Calculated properties

| formula | symmetry | theory | volume per atom [Å³ per atom] | lab value |
|---|---|---|---|---|
| orthorhombic La6Si4I5 | #38 | r2SCAN+rVV10 | 33.5 | - |
| rhombohedral HfNF | #166 | r2SCAN+rVV10 | 11.4 | - |
| orthorhombic ScF3 | #62 | DFT-PBEsol | 10.6 | ScF3 (Pm-3m): volume = 16.15 Å³/atom (300 K, diffraction) |
| trigonal Cu3LaSe3 | #162 | DFT-HSE06 | 21.5 | - |
| rhombohedral ordered Na1.5Li0.5F | #166 | r2SCAN+rVV10 | 17.2 | - |
| cubic GaPt4Li8Sb3 | #215 | DFT-r2SCAN | 15.2 | - |
| orthorhombic GaPtSr2Ge2 | #44 | r2SCAN+rVV10 | 23.7 | - |
| hexagonal ReSc6Te2 | #189 | DFT-r2SCAN | 22.5 | - |
| monoclinic TaBiO4 | #13 | DFT-r2SCAN | 13.3 | TaBiO4 (Pnna): volume = 13.72 Å³/atom (diffraction) |
| orthorhombic InScOBr2 | #63 | r2SCAN+rVV10 | 25.2 | - |
| orthorhombic TlSeCN | #57 | r2SCAN+rVV10 | 22.3 | - |
| cubic Tc3As7 | #229 | DFT-r2SCAN | 16.8 | - |
| hexagonal Be2Ni3Y | #191 | r2SCAN+rVV10 | 12.1 | - |
| monoclinic Na3Sm2B3O9 | #5 | DFT-r2SCAN | 11.6 | - |
| monoclinic CuNi3Ta4Si4 | #6 | DFT-r2SCAN | 13.4 | - |
| rhombohedral Th3N4 | #166 | DFT-r2SCAN | 17.0 | volume = 16.94 Å³/atom (diffraction) |